Simulation summary

compound & symmetry & observed & theory & heat of formation [eV atom⁻¹] \\
\hline
gamma-silver sulfide iodide & - & - & DFT-r2SCAN & -0.17 \\
Ba$_{2}$Cd$_{2}$As$_{3}$ & C2/m & - & r2SCAN+rVV10 & -0.97 \\
LiMgPdGe & F$\bar{4}$3m & - & DFT-r2SCAN & -0.46 \\
Li$_{5}$VO$_{2}$F$_{4}$ & P31m & - & r2SCAN+U & -2.90 \\
Hg$_{2}$AuTaF$_{6}$ & P$\bar{3}$1m & - & r2SCAN+rVV10 & -2.38 \\
NaTlS & P4/nmm & - & DFT-HSE06 & -0.70 \\
CuBe$_{2}$BS$_{4}$ & Pmn2$_{1}$ & - & DFT-HSE06 & -0.83 \\
CsB2C4 & P-62m & - & DFT-r2SCAN & -0.04 \\
MgCuSn & P4/nmm & - & DFT-r2SCAN & -0.13 \\
zincospiroffite (Zn$_{2}$Te$_{3}$O$_{8}$) & - & formation enthalpy = -1722 kJ/mol (powder, 298.15 K, acid-solution calorimetry in 5 N HCl) & DFT-r2SCAN & -1.28 \\
BaNbO$_{2}$N & Pmma & - & DFT-HSE06 & -2.33 \\
Ru$_{2}$Ir$_{7}$C & R3m & - & DFT-r2SCAN & 0.08 \\
RbTeO$_{3}$ & R3m & - & DFT-r2SCAN & -1.28 \\
PTO & R$\bar{3}$c & PbTiO3 (macedonite, P4mm): formation enthalpy = -1198.7 kJ/mol (298.15 K) & r2SCAN+rVV10 & -2.58 \\
ThRhAlSi & Cmcm & - & DFT-r2SCAN & -0.95 \\
beta-barium metaphosphate & - & - & DFT-r2SCAN & -2.74 \\